Computed values

Formula  Symmetry  Theory  E$_{em}$(Mn²⁺) [eV]
CaSiF6  P42/mcm  a hybrid's calculation of manganese's light (HSE06 ΔSCF on r2SCAN+U's structure, scaled to measurement)  2.52